Simulation summary

O3SZr2 in Pmn21 | r²SCAN+D3(BJ)-ATM | hole mass (harmonic mean over directions): 1.247 m_e
zinc-blende InP in F-43m | SevenNet-l3i5 (machine-learned potential) | volume: 26.4 Å³/atom; vs observed: volume = 25.03 Å³/atom (diffraction)
(001) AgZr2 surface in I4/mmm, 12.1-Å-thick slab | PET-MAD-S 1.6 (machine-learned potential) | surface energy: 2.54 J/m2
BiNaSSe in I41md | DFT-LDA (remark: doubtful: the cell and its end members may not have kept one structure) | energy of mixing from NaBiS2 and NaBiSe2 in the I41/amd structure: 9.993 meV/atom
GePbSiSn in Pmm2 | DFT (PBEsol) | density of states within about 0.4 eV of the Fermi level: 0.089 states/eV per atom | energy of mixing from Si2GeSn and Pb2GeSn in the Pmm2 structure: 66.67 meV/atom
Bi4Sb2Te9 in Cm | r²SCAN+D4 (remark: doubtful: it includes the strain energy of another functional's geometry) | formation energy: -0.21 eV/atom
Hf2TiS6 in C2/m, sheet, 2 layers | r2SCAN meta-GGA | hole mass (harmonic mean over directions): 0.245 m_e
OZn, N atom occupying an O lattice site, 1/18 substitution | r2SCAN meta-GGA | net spin moment of the cell: 1 μB | largest spin moment on one atom: 0.347 μB